DFT results

[PBE+D3(BJ)] Janus SnSSe, +3% biaxial strain in (0001), no Poisson relaxation (remark: without LO-TO splitting): highest Γ-point phonon frequency = 286 cm-1
[r2SCAN] AuLaGe in No. 186: formation energy per atom = -0.98 eV atom⁻¹
[EAM (force field)] hexagonal close-packed rhenium, under 8 GPa pressure: mean atomic volume = 14.4 Å^3/atom [experiment: Re (P63/mmc) at ambient pressure: volume 14.71 Å³/atom (diffraction)]
[LDA] zircon-type lutetium arsenate, at the lattice parameters of LuVO₄: electron effective mass m* = 0.42 m0
[PBE] Ag₃Ni in No. 187: DOS near EF (about ±0.2 eV) = 0.568 states/eV per atom, average electron speed at the Fermi level = 5.399 10⁵ m/s
[PBEsol on HSE06 bands with spin–orbit coupling] InNaSe₂ in No. 166: isotropically averaged electron mobility μe at 300 K = 78.15 cm²/(V s), basal-plane component of the electron mobility tensor at 300 K = 86.06 cm²/(V s), μe along c at 300 K = 62.32 cm²/(V s), 300 K hole mobility μp, avg. over crystal directions = 10.43 cm²/(V s), basal-plane hole mobility at 300 K = 14.53 cm²/(V s), hole drift mobility μp (∥ c, T = 300 K) = 2.226 cm²/(V s)
[PBE+D3(BJ)] cubic boron phosphide, -4.5% (111) biaxial strain: electron effective mass m* = 0.37 m0 [experiment: unstrained BP (zincblende, F-43m): electron mass 0.67 m_e (300 K)]
[PET-MAD-S 1.6 (machine-learned potential)] Ta2WCN2 in P3m1: Voigt–Reuss–Hill shear modulus = 206.3 GPa, Young's modulus (Voigt–Reuss–Hill average) = 497.4 GPa, elastic stiffness constant C11 = 526.0 GPa, elastic stiffness constant C12 = 155.9 GPa, elastic stiffness constant C13 = 121.3 GPa, elastic stiffness constant C33 = 693.8 GPa
[PBEsol] Hf2CP in P-3m1: bulk modulus B = 186 GPa
[MACE-MPA-0 (machine-learned potential)] AlCuTi₂ in No. 123: Voigt–Reuss–Hill shear modulus = 51.51 GPa, Young's modulus (Voigt–Reuss–Hill average) = 134.8 GPa, isotropic Poisson ratio (VRH) = 0.308, aggregate compressional wave velocity VP = 6.031 km s⁻¹, speed of sound (shear waves, polycrystal) = 3.174 km s⁻¹, ΘD (elastic) = 427.3 K
[mBJ] ZnSnO₂ in No. 122: computed bandgap = 0.64 eV
[PBEsol] rock-salt calcium telluride in No. 225, +2% (001) biaxial strain: calculated density = 4.322 g cm⁻³, average nearest-neighbor distance = 3.128 Å, shortest Te–neighbor distance in the first coordination shell = 3.128 Å, largest Te–ligand distance in the first coordination shell = 3.209 Å, out-of-plane strain normal to (001) = -0.566 % [experiment: unstrained CaTe (B1, Fm-3m): density 4.33 g/cm³]
[GFN1-xTB (tight binding)] GaAlP2 in P-4m2: Voigt–Reuss–Hill shear modulus = 36.36 GPa, Young's modulus (Voigt–Reuss–Hill average) = 92.94 GPa, elastic stiffness constant C11 = 124.5 GPa, elastic stiffness constant C12 = 32.96 GPa, elastic stiffness constant C13 = 52.23 GPa, elastic stiffness constant C33 = 104.0 GPa
[PBEsol] 2H-SiC in P63mc, +0.8% biaxial strain in the (11-20) plane: out-of-plane strain normal to (112̄0) = -0.252 %
[PBEsol] antifluorite Li2S in Fm-3m: isotropic Poisson ratio (VRH) = 0.187, aggregate compressional wave velocity VP = 7.196 km s⁻¹, speed of sound (shear waves, polycrystal) = 4.466 km s⁻¹, ΘD (elastic) = 593.5 K
[PBEsol] rock-salt silver bromide (remark: without LO-TO splitting): highest Γ-point phonon frequency = 87 cm-1 [experiment: highest zone-centre phonon 79 cm⁻¹ (290 K, far-infrared reflection)]